We ran DD-r2SCANH on kieserite (MgSO₄·H₂O) and found that its calculated bandgap energy is 10.47 eV. We ran HSE06 on Li₂Ce₄N₄Se₃ (R-3m) and found that its calculated E_g (direct) is 2.03 eV. We ran r2SCAN on Co₂B (I4/mcm) and found that its maximum magnetic moment on an individual atom is 1.43 μ_B, its unsigned degree of spin polarisation at E_F is 47 % and its FM stabilisation energy against the most favourable competing order is 46 meV per magnetic atom. In experiments on it, the ordered moment is 0.8 μB (tetragonal CuAl2-type, for Co). When Sn₃Sb₂Se₆ (Pnma) is calculated with r2SCAN, the ρ is 5.65 g/cc, the formation energy with respect to competing phases is 22 meV atom⁻¹ and the atomization energy per atom is 3.09 eV per atom. When a (010)-oriented BaOsO₅ surface (Cm) is calculated with r2SCAN+rVV10, the surface energy γ is 0.15 J m-2. We ran r2SCAN on LiBe₄AlN₄ (P-3m1) and found that its heat of formation is -1.19 eV per atom. When GeMe(OMe)2(NHMe), 200 °C is calculated with B3LYP-D3(BJ) saddle energies with OrbMol vibrations in transition-state theory, the log₁₀ S (selectivity for oxide) is 6.33. We ran VASP (PBE, rigid bands) on CN|Si3|F with 10×10¹² electrons per cm² and found that its Stark shift of the band gap is -44 meV, its V_G is -2.45 V and its capacitance-equivalent thickness t_CET is 1.79 nm. We ran r2SCAN+rVV10 on Ca4Bi2Te (Pbam) and found that its ρ is 4.81 g/cc, its formation energy with respect to competing phases is 110 meV atom⁻¹ and its atomization energy per atom is 3.56 eV per atom. We ran HSE (33% exact exchange) defect energies in mass action on GaAs, doped with 10^18.2 cm⁻³ Zn, grown at 640 °C with anion share 0.4 and 10^−1 bar of hydrogen, annealed at 475 °C (remark: an upper limit) and found that its log10 of the compensating charge concentration in cm⁻³ is 12. We ran the study of a defect (r2SCAN+rVV10, against HSE06's band edges) on P on S's site in YAlS3 (Pnma) and found that its mid-gap defect formation energy in the most favourable chemical-potential limit is 1.16 eV. We ran r2SCAN+rVV10 on NaInSe₂ (R-3m) and found that its heat of formation is -1.01 eV per atom.